According to TPSS, ordered In0.5Al0.5Sb (P-4m2) has a V/N of 32.7 Å3/atom.
At the MACE-MPA-0 (machine-learned potential) level, InAlBN3 (P3m1) shows a V/N of 10.7 Å3/atom.
According to DFT (r2SCAN), cubic BaSnO3 (remark: doubtful: the pseudopotential, basis or grid may have caused an error) has a V/N of 14.2 Å3/atom. When it is measured, the volume is 13.87 Å³/atom (diffraction).
According to DFT (PBEsol), TiCoCuAl (P4mm) has a V/N of 12.7 Å3/atom.
At the DFT (PBEsol) level, Ti4SiC (Imma) shows a V/N of 15.2 Å3/atom.
At the DFT (PBE) level, Sr3Mn6Si2 (I-42m) shows a V/N of 19.5 Å3/atom.
At the SevenNet-0 (machine-learned potential) level, LaBiFe2O6 (R3) shows a V/N of 12.7 Å3/atom.
At the DFT (r2SCAN) level, PdPtAsI (P3m1) shows a V/N of 21.3 Å3/atom.
According to DFT (PBEsol), Cu2CoPtAl4 (Cmmm) (under biaxial strain of -1% in the (100) plane) has a V/N of 12.8 Å3/atom.
According to DFT (PBEsol), ordered Mg0.25Zn0.75S0.75Te0.25 (P3m1) has a V/N of 22.1 Å3/atom.
At the rigid-ion Morse (force field) level, ilmenite-type MnSnO3 (R-3) (+3% biaxial strain in the (0001) plane) shows a V/N of 12.6 Å3/atom. Experiment gives unstrained MnSnO3 (R-3) a volume of 12.02 Å³/atom (diffraction).
At the DFT (PBE) level, FeCo3 (Pmm2) (under biaxial strain of -3% in the (010) plane) shows a V/N of 10.7 Å3/atom.